crystal & symmetry & case & functional & remark & magnetic moment [Bohr magnetons per atom] & experimental value \\
\hline
intermetallic MnFe$_2$Ni$_9$ & P$\bar{3}$m1, #164 & -0.75% (0001) biaxial strain & WC & - & 1.18 & - \\
intermetallic Fe$_5$Pt$_3$Ni$_2$ & P4/mmm, #123 & at 10 GPa & DFT (PBE) & - & 1.56 & - \\
La2FeAlO6 & P4/mmm & - & DFT (PBEsol) & doubtful & 0.25 & - \\
TiVO$_4$ (titanium vanadium oxide) & Cmmm, #65 & uniaxially strained by +4.5% along [001], zero transverse strain & DFT (PBE) & - & 0.17 & - \\
L12 Pt$_3$Mn & Pm$\bar{3}$m, #221 & using the Pt$_3$Zn cell parameters & DFT (PBE) & - & 1.10 & unstrained Pt3Mn (Pm-3m): saturation moment per atom = 1.01 μB \\
YMnB$_3$C & Pbam, #55 & - & DFT (PBE) & - & 0.15 & - \\
CrAl$_4$B$_{10}$ (chromium aluminum boride) & P6/mmm, #191 & - & DFT (PBE) & - & 0.12 & - \\
TaTi$_2$VO$_8$ (tantalum titanium vanadium oxide) & Pmmm, #47 & using the TaTi$_2$NbO$_8$ cell parameters & BLYP & - & 0.15 & - \\
Mg$_3$Co$_3$B$_4$O$_{12}$ & R3, #146 & - & PBE+U & - & 0.14 & - \\
MoVS$_2$Se$_2$ & P3m1, #156 & - & PBE+D3(BJ) & - & 0.13 & - \\
vanadium dioxide(B) & - & under +4.5% shear between [010] and [100] & DFT (PBE) & - & 0.33 & - \\
ScVBr$_6$ (scandium vanadium bromide) & P$\bar{3}$1m, #162 & - & HSE06 hybrid DFT & - & 0.25 & - \\
CrTiCN & Cm & +1.2% uniaxial strain along [010] & DFT (PBE) & - & 0.00 & - \\
VS2 & - & sheet & DFT (PBEsol) & - & 0.26 & - \\
TiCrN$_2$ (titanium chromium nitride) & P$\bar{3}$m1, #164 & +0.5% (0001) biaxial strain & DFT (PBEsol) & - & 0.56 & - \\
MgTl$_2$CrF$_7$ (magnesium thallium chromium fluoride) & Ima2, #46 & - & PBE+U & - & 0.27 & - \\
cesium tetrachlorochromate(II) (Cs$_2$CrCl$_4$) & I4/mmm, #139 & -1% (001) biaxial strain & DFT (PBE) & - & 0.57 & - \\
HfV$_3$O$_8$ (hafnium vanadium oxide) & Cm, #8 & - & DFT (PBEsol) & - & 0.25 & - \\
TiAl & P-6m2 & - & AM05 & doubtful & 0.00 & - \\
ordered ReS1.5Te0.5 & P3m1 & - & vdW-DF-C09 & - & 0.00 & - \\
Zr$_2$VWSe$_8$ (zirconium vanadium tungsten selenide) & - & freestanding sheet & DFT (PBEsol) & not the ground state; doubtful & 0.15 & - \\
AgFeMo2O8 & P2/c & - & r2SCAN meta-GGA & - & 0.42 & - \\
K$_2$SrNiN$_6$O$_{12}$ & Fm$\bar{3}$, #202 & at 4.5 GPa & r2SCAN meta-GGA & - & 0.09 & - \\
RbFeZr$_2$O$_6$ (rubidium iron zirconium oxide) & Amm2, #38 & - & DFT (PBE) & not the ground state & 0.50 & - \\
zirconium cobalt hydride (ZrCoH$_3$) & Cmcm, #63 & - & DFT (PBE) & - & 0.14 & - \\
NaNiNO4 & Pnma & - & PBE+U & - & 0.29 & - \\
La$_2$TiVO$_6$ (lanthanum titanium vanadium oxide) & P4/mmm, #123 & - & DFT (PBE) & - & 0.17 & - \\
Mn$_6$RuPtN$_2$ (manganese ruthenium platinum nitride) & P4/mmm, #123 & - & DFT (PBEsol) & doubtful & 1.03 & - \\
Ba$_3$SrV$_2$O$_9$ (barium strontium vanadium oxide) & P6$_3$/mmc, #194 & - & PBE+U & - & 0.00 & - \\
MnTe & P63/mmc & - & WC & - & 0.99 & - \\
LaGdB12 & Fm-3m & -1% uniaxial strain along [110] & DFT (PBEsol) & - & 0.48 & - \\
spinel CuCr$_2$Se$_4$ & - & -0.8% [001] uniaxial strain & DFT (PBEsol) & - & 0.74 & unstrained CuCr2Se4 (Fd-3m): saturation moment per atom = 0.68 μB (5 K, magnetometry) \\